{"compound": "ScBN2", "space_group": "Pmm2", "method": "rev-vdW-DF2", "volumetric mass density [g/cm^3]": 3.407, "average distance from each atom to its closest neighbor [angstrom]": 1.618, "a-axis lattice constant [angstrom]": 2.769, "lattice constant b [angstrom]": 5.118, "lattice parameter c [angstrom]": 5.762, "⟨d_NN⟩ (Sc site, 3-fold coordination) [angstrom]": 2.034}
{"compound": "HfCrTiN3", "space_group": "Imm2", "method": "DFT-PBE", "volumetric mass density [g/cm^3]": 8.695, "average distance from each atom to its closest neighbor [angstrom]": 2.116, "a-axis lattice constant [angstrom]": 3.073, "lattice constant b [angstrom]": 4.367, "lattice parameter c [angstrom]": 9.118, "⟨d_NN⟩ (Cr site, 6-fold coordination) [angstrom]": 2.149}
{"compound": "PtZrTaNbS8", "space_group": "P2/m", "method": "PBE+D3(BJ)", "volumetric mass density [g/cm^3]": 5.819, "average distance from each atom to its closest neighbor [angstrom]": 2.452, "a-axis lattice constant [angstrom]": 5.998, "lattice constant b [angstrom]": 3.465, "lattice parameter c [angstrom]": 11.21, "β angle of the conventional unit cell [degrees]": 90.28}
{"compound": "Zr2Al", "space_group": "I4/mcm", "method": "DFT-PBE", "volumetric mass density [g/cm^3]": 5.513, "average distance from each atom to its closest neighbor [angstrom]": 2.851, "a-axis lattice constant [angstrom]": 6.835, "lattice parameter c [angstrom]": 5.402, "⟨d_NN⟩ (Al site, 10-fold coordination) [angstrom]": 2.881, "experiment": "a = 6.854, c = 5.501 Å (powder, X-ray diffraction); Zr2Al (phase not stated): density 5.654 g/cm³ (X-ray density)"}
{"compound": "NaCl-type CdTe", "system": "(001)-plane biaxial strain: -4.5%", "method": "DFT-r2SCAN", "volumetric mass density [g/cm^3]": 7.439, "average distance from each atom to its closest neighbor [angstrom]": 2.905, "minimum first-shell distance around Te [angstrom]": 2.905, "longest Te bond length in the first coordination shell [angstrom]": 3.174, "perpendicular strain ε_⊥ along the (001) normal [%]": 4.322, "experiment": "unstrained CdTe (cubic, F-43m): density 5.85 g/cm³"}
{"compound": "ordered Ga0.5In0.5N", "space_group": "P3m1", "method": "DFT-PBEsol", "volumetric mass density [g/cm^3]": 6.575, "average distance from each atom to its closest neighbor [angstrom]": 2.011, "a-axis lattice constant [angstrom]": 3.356, "lattice parameter c [angstrom]": 11.01, "⟨d_NN⟩ (In site, 4-fold coordination) [angstrom]": 2.119}
{"compound": "C15 YAl2", "system": "(001)-plane biaxial strain: +1.5%", "method": "DFT-PBEsol", "volumetric mass density [g/cm^3]": 3.892, "average distance from each atom to its closest neighbor [angstrom]": 2.926, "minimum first-shell distance around Al [angstrom]": 2.774, "longest Al bond length in the first coordination shell [angstrom]": 2.802, "perpendicular strain ε_⊥ along the (001) normal [%]": -0.563, "experiment": "unstrained YAl2 (Fd-3m): density 3.933 g/cm³ (X-ray density)"}
{"compound": "YGaN2", "space_group": "P3m1", "method": "DFT-PBEsol", "volumetric mass density [g/cm^3]": 5.303, "average distance from each atom to its closest neighbor [angstrom]": 2.019, "a-axis lattice constant [angstrom]": 3.518, "lattice parameter c [angstrom]": 5.452, "⟨d_NN⟩ (Y site, 4-fold coordination) [angstrom]": 2.194}